First-principles data

PBEsol gives TiCrC2 [R-3m] (-1.2% uniaxial strain along [0001]) an avg. transverse strain εT of 0.295 %.
PBE predicts that Ga2Ti2CeSb [P4mm] (at 1 GPa) has a volumetric change of -1.553 %.
MS2 gives a sheet of CdI2 an effective mass of electrons of 0.48 m_e.
r²SCAN predicts that a sheet of platinum dioxide has a theoretical band gap of 2.01 eV.
PBEsol gives InGaSb2 [C222] (+4.5% shear strain between [010] and [100]) a mean nearest-neighbour (NN) spacing of 2.873 Å, a minimum first-shell distance around Ga of 2.835 Å and a longest Ga–X distance (X = first-shell neighbor) of 3.168 Å.
LDA gives Ge2As2Te5 [P-3m1] (+1.5% uniaxial strain along [11-20]) an atomic volume of 25.9 A^3/atom.
PBEsol gives InScSi2O7 [C2] a reciprocal of the direction-averaged inverse hole effective mass of 2.250 m_e.
PBE gives kappa-Co3AlC [Pm-3m] (on the lattice of MgCo3C) (remark: doubtful) an electronic density of states near the Fermi level (within about 0.2 eV) of 0.577 states/eV per atom.
PBE+D3 predicts that NaAgF2 [R-3m] has an atomic volume of 14.1 A^3/atom.
PBE predicts that GaSc2YN4 [P4/mmm] (on the lattice of YSc2InN4) has a G_Hill of 100.6 GPa, a Young's modulus (Voigt–Reuss–Hill average) of 240.8 GPa, a c11 of 301.7 GPa, a c12 of 23.04 GPa and a c13 of 88.28 GPa.
PBE+D3(BJ) gives ordered Mg0.5Zn0.5O [Pmma] (+2% biaxial strain in the (100) plane) a lowest zone-center optical phonon frequency (negative if imaginary) of 77.17 cm-1 and an orientationally averaged electronic relative permittivity εr,∞ of 3.785.
PBEsol gives Ca3GeS [Imma] an atomic volume of 27.5 A^3/atom.
r²SCAN gives Zn17La2 [R-3m] an electronic density of states near the Fermi level (within about 0.4 eV) of 0.249 states/eV per atom.
PBE+SOC gives WTaC2 [P-3m1] an electronic density of states near the Fermi level (within about 0.2 eV) of 0.482 states/eV per atom and an avg. Fermi velocity vF of 4.294 10⁵ m/s.
PET-OMat-S (machine-learned potential) predicts that MnFe3B4 [Pm] has a formation energy per atom of -0.40 eV atom⁻¹.
PET-OMAD-S+D3(BJ) (machine-learned potential) gives Al2Ga3InN6 [P3m1] (-1.5% biaxial strain in the (0001) plane) an atomic volume of 11.3 A^3/atom.
AM05 predicts that hcp cadmium (-4.5% biaxial strain in the (0001) plane) (remark: doubtful) has an electronic density of states near the Fermi level (within about 0.2 eV) of 0.211 states/eV per atom, an avg. Fermi velocity vF of 14.98 10⁵ m/s and a ΔE vs. the undeformed cell of 65.68 meV per atom.
PBEsol gives FeCo2Ni4Au [Pmm2] (+1% biaxial strain in the (100) plane) an electronic density of states near the Fermi level (within about 0.2 eV) of 1.023 states/eV per atom, a DOS spin polarization near EF of -68.40 %, a maximum spin magnetic moment on a single atom of 2.686 Bohr magnetons, a ΔE vs. the undeformed cell of 1.610 meV per atom and an average in-plane normal stress (+ tensile, − compressive) of 2.317 GPa.
AM05 predicts that scandium tantalate [I-4m2] (+3% uniaxial strain along [100], other dimensions held) has an effective mass of electrons of 0.47 m_e.
LDA gives MnMg2Se3 [C2/m] (+2% biaxial strain in the (100) plane, other dimensions held) a maximum spin magnetic moment on a single atom of 4.613 Bohr magnetons.
PBE+D3(BJ) gives ordered GaSe0.5S0.5 [R3m] an atomic volume of 22.8 A^3/atom.
As measured, unstrained MoS2 (2H, P63/mmc) has a hole mass of 0.8 m_e (in the basal plane, 20 K, ARPES). GFN1-xTB (tight binding) gives 3R-molybdenum disulfide (+1.5% shear strain between [0001] and [11-20]) (remark: doubtful: it relaxed to a cell whose proportions differ from the given one's by over 8%) a reciprocal of the direction-averaged inverse hole effective mass of 0.991 m_e, a ΔE vs. the undeformed cell of 0.115 meV per atom and a shear stress component of 0.134 GPa.
optB86b-vdW predicts that Ge2N2O [Cc] has a reciprocal of the direction-averaged inverse hole effective mass of 1.880 m_e.
WC predicts that TiSe [P63/mmc] (-2.4% biaxial strain in the (0001) plane) has an electronic density of states near the Fermi level (within about 0.2 eV) of 0.453 states/eV per atom.
PBE gives NiCoO2 [P2/m] a maximum spin magnetic moment on a single atom of 2.404 Bohr magnetons.
PBEsol predicts that ordered In0.5Al0.5As0.5P0.5 [R3m] has a mass density of 4.277 g/cm3, a mean nearest-neighbour (NN) spacing of 2.471 Å, an a-axis lattice constant of 4.074 Å, a c-axis lattice parameter of 20.07 Å and an average P-site bond length (4 nearest neighbors) of 2.473 Å.
HSE06 predicts that ilmenite zinc metastannate (remark: doubtful: it includes the strain energy of another functional's geometry) has a total energy with respect to the R32 structure of -6.84 meV per atom.
GFN1-xTB (tight binding) gives Si2CN4 [Aea2] (-2.4% biaxial strain in the (001) plane) a theoretical direct band gap of 4.107 eV.
GFN1-xTB (tight binding) predicts that SiGe [C2/m] (+0.75% biaxial strain in the (100) plane) has an atomic volume of 23.3 A^3/atom.
r²SCAN predicts that Hf3S4Se2 [P-3m1] (remark: doubtful: it includes the strain energy of another functional's geometry) has a formation energy per atom of -1.73 eV atom⁻¹.
r²SCAN gives WHfO5 [Pmn21] (+2% biaxial strain in the (100) plane, other dimensions held) a reciprocal of the direction-averaged inverse hole effective mass of 1.563 m_e, a ΔE vs. the undeformed cell of 13.22 meV per atom and an average in-plane normal stress (+ tensile, − compressive) of 7.467 GPa.
In experiments on AlP (F-43m), the smallest direct gap is 3.62 eV. r²SCAN+D3(BJ) predicts that cubic aluminum phosphide has a theoretical direct band gap of 4.004 eV.